tetragonal AgCu2Ga in P4/mmm, on the lattice of RhCu2Ga | HSE06 | density of states within about 0.2 eV of the Fermi level 0.214 states/eV per atom | mean Fermi velocity 13.68 10⁵ m/s
tetragonal AuAg2Sn in I-4m2 | r2SCAN | density of states within about 0.2 eV of the Fermi level 0.209 states/eV per atom | mean Fermi velocity 10.70 10⁵ m/s | Drude plasma energy (mean over directions) 6.239 eV | Drude plasma energy (in the basal plane) 6.494 eV | Drude plasma energy (along c) 5.696 eV | resistivity times mean free path, ρλ (mean over directions) 15.15 10⁻¹⁶ Ω m²
orthorhombic Ti3GaAl2 in Cmmm | HSE12s | density of states within about 0.2 eV of the Fermi level 0.521 states/eV per atom
trigonal ScPd2ZnGa2 in P-3m1 | r2SCAN+D3(BJ) | density of states within about 0.2 eV of the Fermi level 0.480 states/eV per atom
MnZnSn in P4/nmm | PBEsol (remark: not the ground state) | density of states within about 0.2 eV of the Fermi level 0.559 states/eV per atom | spin polarisation near the Fermi level -41.54 % | largest spin moment on one atom 2.343 μB
orthorhombic CsCd2 in Imma | r2SCAN+SOC | density of states within about 0.2 eV of the Fermi level 0.690 states/eV per atom
hexagonal NiAl in P6/mmm | PBEsol | density of states within about 0.2 eV of the Fermi level 0.380 states/eV per atom
hexagonal BaPdP in P-6m2 | PBEsol | density of states within about 0.2 eV of the Fermi level 0.580 states/eV per atom | mean Fermi velocity 4.643 10⁵ m/s | shear modulus (Hill average) 30.90 GPa | Young's modulus (Hill average) 81.71 GPa | elastic constant C11 134.4 GPa | elastic constant C12 78.96 GPa
trigonal Rh2In3 in P-3m1, at 8 GPa | PBEsol | density of states within about 0.2 eV of the Fermi level 0.606 states/eV per atom
cubic HfRh2Zn in Fm-3m, on the lattice of HfAu2Zn | SCAN | density of states within about 0.2 eV of the Fermi level 0.259 states/eV per atom | mean Fermi velocity 4.121 10⁵ m/s
trigonal AuAl3P4 in P3m1 | rSCAN | density of states within about 0.2 eV of the Fermi level 0.278 states/eV per atom
trigonal Zn2Al in P-3m1 | HSE06 (remark: doubtful: the k-mesh, or the interpolation on it, may be too coarse) | density of states within about 0.2 eV of the Fermi level 0.206 states/eV per atom | mean Fermi velocity 11.94 10⁵ m/s
tetragonal Hf2SiAs3 in P-4m2 | LDA | density of states within about 0.2 eV of the Fermi level 0.309 states/eV per atom
C38-type MnAlGe, at 15 GPa | r2SCAN | density of states within about 0.2 eV of the Fermi level 0.279 states/eV per atom | spin polarisation near the Fermi level 31.30 % | largest spin moment on one atom 2.304 μB; vs expt.: MnAlGe (P4/nmm) at ambient pressure: ordered moment 1.4 μB (powder, for Mn, neutron diffraction)
tetragonal CaPtSiGe2 in I4mm | LDA | density of states within about 0.2 eV of the Fermi level 0.318 states/eV per atom
cubic Mg7In in Fm-3m | SOGGA | density of states within about 0.2 eV of the Fermi level 0.424 states/eV per atom
Ru2Al3 in P-3m1 | r2SCAN | density of states within about 0.2 eV of the Fermi level 0.348 states/eV per atom
trigonal CsKBiF6 in P3m1 | LDA (remark: doubtful: it relaxed to a cell whose proportions differ from the given one's by over 8%) | density of states within about 0.2 eV of the Fermi level 0.477 states/eV per atom
orthorhombic TaPd5 in Cmmm, +2.4% biaxial strain in the (010) plane | r2SCAN | density of states within about 0.2 eV of the Fermi level 0.499 states/eV per atom | energy relative to the unstrained cell 12.33 meV/atom | mean in-plane stress, positive in tension 5.173 GPa
Mg6Pd2Zn in P-3m1 | optB88-vdW | density of states within about 0.2 eV of the Fermi level 0.300 states/eV per atom
AuNiP in P4/nmm | vdW-DF3-opt1 | density of states within about 0.2 eV of the Fermi level 0.667 states/eV per atom
tetragonal HfCuSi2 in P4/nmm, -2.4% biaxial strain in the (001) plane | LDA | density of states within about 0.2 eV of the Fermi level 0.346 states/eV per atom
tetragonal FeGa2S4 in P-42m, on the lattice of FeGa2Se4 | PBEsol | density of states within about 0.2 eV of the Fermi level 0.323 states/eV per atom | spin polarisation near the Fermi level -100 % | largest spin moment on one atom 3.226 μB
hexagonal NbSe in P6_3/mmc | HSE06 | density of states within about 0.2 eV of the Fermi level 0.603 states/eV per atom | mean Fermi velocity 5.875 10⁵ m/s